Simulation summary

C3Cr2V2 [Cmcm, no. 63] was studied in DFT-r2SCAN, where its net moment equals 0.00 μB/atom.

Within DFT-r2SCAN, Cu2HgS3SiTe [Cm, no. 8] is found to have a lattice thermal conductivity along a at 300 K by the Boltzmann equation in r2SCAN of 1.10 W/(m K), a lattice thermal conductivity along b at 300 K by the Boltzmann equation in r2SCAN of 1.01 W/(m K), a lattice thermal conductivity along c at 300 K by the Boltzmann equation in r2SCAN of 0.82 W/(m K), a free path beyond which half of the heat is carried at 300 K by the Boltzmann equation in r2SCAN of 19.2 nm, a mean lattice thermal conductivity with one isotope of each element at 300 K by the Boltzmann equation in r2SCAN of 0.93 W/(m K) and a share of the heat-carrying phonons' scattering that is by four-phonon collisions at 300 K by the Boltzmann equation in r2SCAN of 30.6 %.

The (001) surface of Ca2BiF [P21/c] was studied in DFT-r2SCAN, where its ionization energy equals 3.49 eV.

beta-MnS was studied in DFT-HSE06, where its theoretical band gap equals 3.32 eV.

Within r2SCAN+DMFT at 600 K with a fixed double counting, BCoFe [Fmmm, no. 69] is found to have a resistivity's change with a tenth of the assumed scattering rate of 23 % and a paramagnet's electronic thermal conductivity at 600 K by DMFT of 19.1 W/(m K).

a (112)-oriented Cd6In surface [P4/mmm, no. 123] was studied in DFT-r2SCAN, where its surface energy equals 0.41 J/m2.

RaMnPF [P4/nmm] was studied in DFT-r2SCAN, where its energy of formation equals -2.16 eV/atom.

Measurements on BaO6SrWZn (Fm-3m) find a band gap of 3.5 eV (powder, 295 K, diffuse reflectance). BaO6SrWZn [F-43m, no. 216] was studied in DFT-HSE06, where its theoretical band gap equals 4.59 eV.